DFT results

orthorhombic RuPt$_4$Au [#38] by PET-OMat-S (machine-learned potential) => mean atomic volume 15.7 A^3/atom
cubic antiperovskite Ca3GeO [Pm-3m] by r2SCAN+D3(BJ)-ATM => mean atomic volume 20.5 A^3/atom; vs experimental value: volume = 21.14 Å³/atom (diffraction)
Ag6InSn [Cmmm], 1 + 1 superlattice by DFT-r2SCAN => mean atomic volume 18.6 A^3/atom
rhombohedral V$_2$Ru$_3$Ge$_2$ [#160] by DFT-r2SCAN => mean atomic volume 14.5 A^3/atom
monoclinic ordered Ba$_{0.5}$Sr$_{0.5}$O$_2$ [#12], 1/1 SL by MACE-MPA-0 (machine-learned potential) => mean atomic volume 16.1 A^3/atom
rhombohedral Pt$_3$Cu$_2$ [#166] by r2SCAN+D3(BJ)-ATM => mean atomic volume 13.9 A^3/atom
La2NiPtCu4 [Pm], 1 + 1 superlattice by DFT-r2SCAN => mean atomic volume 18.8 A^3/atom
Ga3P2As [I-4m2] by DFT-HSE06 => mean atomic volume 21.1 A^3/atom
tetragonal CrFeNi$_8$ [#85], 2/2 SL by MEAM (force field) => mean atomic volume 11.1 A^3/atom
tetragonal Sc$_3$TiNiPt [#123], 1/1 SL by MACE-MPA-0 (machine-learned potential) => mean atomic volume 18.0 A^3/atom
tetragonal ordered SrYO$_2$I$_{0.5}$Br$_{0.5}$ [#99], 2/2 SL by MACE-MPA-0 (machine-learned potential) => mean atomic volume 22.6 A^3/atom
hexagonal TiZnGa [#194] by DFT (LDA) => mean atomic volume 14.4 A^3/atom
rhombohedral ordered Ba$_{0.5}$Sr$_{0.5}$LaNO [#160], 2/2 SL by MACE-MPA-0+D3(BJ) (machine-learned potential) => mean atomic volume 18.7 A^3/atom
orthorhombic Zr$_2$NbVC$_2$N$_2$ [#25], 1/1 SL by DFT-PBEsol => mean atomic volume 10.9 A^3/atom
monoclinic ordered YSn$_{0.5}$Ge$_{0.5}$ [#12], 2/2 SL by DFT-r2SCAN => mean atomic volume 25.1 A^3/atom
tetragonal YbNi$_2$As$_2$ [#139] by PET-OMat-S (machine-learned potential) => mean atomic volume 15.8 A^3/atom
rhombohedral NaLiPbGeBr$_3$Cl$_3$ [#146], 2/2 SL by DFT-HSE06 => mean atomic volume 30.9 A^3/atom
tetragonal Nb$_4$Cr$_2$IrRh [#123], 1/1 SL by MACE-MPA-0 (machine-learned potential) => mean atomic volume 15.6 A^3/atom
rhombohedral AgInSe$_2$ [#166] by DFT-PBEsol => mean atomic volume 21.7 A^3/atom; vs experimental value: AgInSe2 (I-42d): volume = 27.27 Å³/atom (diffraction)
tetragonal ordered Sr$_{0.5}$Ca$_{0.5}$F$_2$ [#123], 1/1 SL by DFT (LDA) => mean atomic volume 13.8 A^3/atom
Co6AlGa [P4/nmm], 2 + 2 superlattice by DFT-r2SCAN (remark: doubtful) => mean atomic volume 11.5 A^3/atom
hexagonal MnIr$_3$ [#194] by DFT-PBEsol (remark: not the ground state) => mean atomic volume 13.4 A^3/atom
Zr3Sn [P63/mmc] by DFT-PBEsol => mean atomic volume 21.5 A^3/atom; vs experimental value: Zr3Sn (Pm-3n): volume = 22.31 Å³/atom (diffraction)
trigonal VMoWSi$_3$C$_6$ [#156], 1/1 SL by DFT-PBEsol => mean atomic volume 11.2 A^3/atom
orthorhombic ordered Pd$_2$AgZn$_{0.5}$Hg$_{0.5}$ [#47], 3/3 SL by MACE-MPA-0 (machine-learned potential) => mean atomic volume 16.5 A^3/atom
Ti2Pt [I4/mmm] by DFT-r2SCAN => mean atomic volume 15.9 A^3/atom
tetragonal TiNbCu$_4$Al$_2$ [#123], 1/1 SL by MACE-MPA-0 (machine-learned potential) => mean atomic volume 13.8 A^3/atom
delta′-Ti2N [I41/amd] by DFT-r2SCAN => mean atomic volume 12.6 A^3/atom; vs experimental value: volume = 12.58 Å³/atom (diffraction)
hexagonal RbZnP [#194] by rMS-RPBEl => mean atomic volume 27.5 A^3/atom
CoPdNi2 [R-3m] by DFT-HSE06 (remark: doubtful: the cell isn't fully relaxed) => mean atomic volume 12.5 A^3/atom
V4Mo2MnFe [Pmm2] by DFT-PBEsol => mean atomic volume 12.7 A^3/atom
monoclinic ordered YSi$_{1.5}$Ge$_{1.5}$ [#12], 2/2 SL by DFT-r2SCAN => mean atomic volume 19.8 A^3/atom